Simulation summary

Task: estimate the rev-vdW-DF2 result for AlBNAs (space group P3m1).
Answer: density of states N(E) averaged over approximately E$_{F}$ ± 0.2 eV 0.128 states/eV per atom

Q: What does PW91 give for CoIn$_{2}$ (space group C2/c, monoclinic) (remark: doubtful: it includes the strain energy of another functional's geometry)?
A: The ΔE$_{f}$ is 0.0 eV/atom.

Task: estimate the r²SCAN result for niggliite (PtSn).
Answer: mean atomic volume 20 A^3/atom
Experimentally, it has a volume of 19.81 Å³/atom (diffraction).

Task: estimate the MACE-MPA-0 (machine-learned potential) result for an isolated sheet of Pd$_{2}$SeTe.
Answer: ΔE$_{f}$ -0.2 eV/atom